DFT results

compound; space group; case; theory; result; expt.
Mn2Co2N; Cmmm; substitutional H on the N site, 1/5 substitution; DFT-PBEsol; "lattice constant a 5.620 Å; lattice constant b 6.347 Å; lattice constant c 2.748 Å; mean distance from the doped site to its 6 nearest neighbours 1.873 Å; change in volume per atom -1.093 %"; -
PdTe2; P-3m1; Cl substituting for Te, under +0.8% of biaxial strain in the (0001) plane, 1 in 18; DFT-PBEsol; "lattice constant a 4.072 Å; lattice constant c 5.006 Å; change in volume per atom 0.002 %"; -
R8 Si; R-3; Ge substitutional (site 2 of 2), 1/32 substitution; DFT-r2SCAN; "lattice constant a 9.441 Å; lattice constant c 5.665 Å; mean distance from the doped site to its 4 nearest neighbours 2.431 Å; change in volume per atom 0.392 %"; -
δ-MoN; P63mc; -; DFT-r2SCAN; "lattice constant a 5.749 Å; lattice constant c 5.640 Å"; a = 5.725, c = 5.608 Å (hexagonal, superstructure cell with doubled axes)
NaLi6Sc; R-3m; substitutional Zn on the Li site (next to 4 Li, 1 Na and 3 Sc), 1/24 substitution; DFT-PBEsol; "lattice constant a 4.950 Å; lattice constant c 24.71 Å; mean distance from the doped site to its 8 nearest neighbours 2.842 Å; change in volume per atom -1.560 %"; -
AlPS4; P-42c; -; PBE+D3(BJ); "lattice constant a 5.680 Å; lattice constant c 8.668 Å"; -
ZnSnO2; Pm; substitutional N on the O site (3-fold site), with 25% nitrogen; DFT-PBE; "lattice constant a 3.391 Å; lattice constant b 3.525 Å; lattice constant c 5.017 Å; mean distance from the doped site to its 3 nearest neighbours 2.087 Å; change in volume per atom -4.875 %"; -
AuCuSn2; P-3m1; -; DFT-PBEsol; "lattice constant a 4.226 Å; lattice constant c 5.250 Å; density 10.18 g/cm³; mean distance to the nearest neighbour 2.671 Å; shortest distance between two atoms 2.625 Å"; a = 4.26, c = 5.269 Å (single crystal, X-ray diffraction)
ordered Pt2Ge0.25Si0.75; C2/m; -; DFT-r2SCAN; "lattice constant a 8.240 Å; lattice constant b 11.18 Å; lattice constant c 4.120 Å"; -
ordered PbZr0.5Ti0.5O3; P4mm; -; DFT-PBE; "lattice constant a 5.673 Å; lattice constant c 4.433 Å"; -
ordered W0.75Mo0.25O3; P4; substitutional Nb on the W site (site 1 of 3), 1/6 substitution; DFT-PBE; "lattice constant a 5.350 Å; lattice constant c 8.162 Å; mean distance from the doped site to its 5 nearest neighbours 1.936 Å; change in volume per atom 2.730 %"; -
Fe3Co; R-3m; substitutional Zn on the Co site, with 20% zinc; DFT (LDA); "lattice constant a 7.818 Å; lattice constant c 2.391 Å; mean distance from the doped site to its 8 nearest neighbours 2.426 Å; change in volume per atom 0.591 %"; -
LiZrNbCu; Pmm2; -; DFT-PBE; "lattice constant a 2.719 Å; lattice constant b 4.343 Å; lattice constant c 11.25 Å"; -
MnS; R-3m; Ga substituting for Mn, 1 in 14; DFT-r2SCAN; "lattice constant a 3.652 Å; lattice constant c 8.959 Å; mean distance from the doped site to its 6 nearest neighbours 2.600 Å; change in volume per atom 0.176 %"; -
CsCdF3; R-3m; under +3% of biaxial strain in the (111) plane (on the ordered crystal's own axes); DFT-PBE; "lattice constant a 6.640 Å; lattice constant c 7.686 Å"; -
ordered Si0.5Ge0.5; P3m1; substitutional Al on the Si site (next to 3 Ge and 1 Si), 1/12 substitution; DFT-PBE; "lattice constant a 3.970 Å; lattice constant c 9.761 Å; mean distance from the doped site to its 4 nearest neighbours 2.461 Å; change in volume per atom 0.940 %"; -
willemite-II Si3N4; -; substitutional Ga on the Si site, 1/12 substitution; DFT (LDA); "lattice constant a 6.469 Å; mean distance from the doped site to its 4 nearest neighbours 1.887 Å; change in volume per atom 1.995 %"; -
rock-salt InN; -; substitutional Si on the N site, with 12.5% silicon; DFT-r2SCAN; "lattice constant a 4.810 Å; mean distance from the doped site to its 6 nearest neighbours 2.505 Å; change in volume per atom 9.824 %"; -
Ba5Al5Pb; P-6m2; substitutional Sr on the Ba site (5-fold site), 1/15 substitution; DFT-r2SCAN; "lattice constant a 6.076 Å; lattice constant c 11.17 Å; mean distance from the doped site to its 5 nearest neighbours 3.503 Å; change in volume per atom -1.053 %"; -
YbBiSb; Amm2; -; DFT-PBE; "lattice constant a 4.531 Å; lattice constant b 4.573 Å; lattice constant c 16.72 Å"; -
H2FeSO5; C2/c; substitutional F on the O site (4-fold site), 1/20 substitution; DFT (LDA); "lattice constant a 6.507 Å; lattice constant b 7.922 Å; lattice constant c 6.910 Å; mean distance from the doped site to its 2 nearest neighbours 1.260 Å; change in volume per atom -4.118 %"; -
monoclinic In2Ge2O7; -; substitutional N on the O site (site 2 of 3), with 4.76% nitrogen; DFT-PBE; "lattice constant a 6.735 Å; lattice constant b 9.010 Å; lattice constant c 5.033 Å; mean distance from the doped site to its 2 nearest neighbours 1.840 Å; change in volume per atom 0.107 %"; -
monoclinic Ga2O3; -; substitutional Hg on the Ga site (4-fold site), with 8.33% mercury; DFT-PBEsol; "lattice constant a 12.23 Å; lattice constant b 3.090 Å; lattice constant c 5.980 Å; mean distance from the doped site to its 4 nearest neighbours 2.130 Å; change in volume per atom 3.288 %"; -
Hf2S2SeTe; Pm; -; rev-vdW-DF2; "lattice constant a 6.261 Å; lattice constant b 3.716 Å; lattice constant c 6.444 Å"; -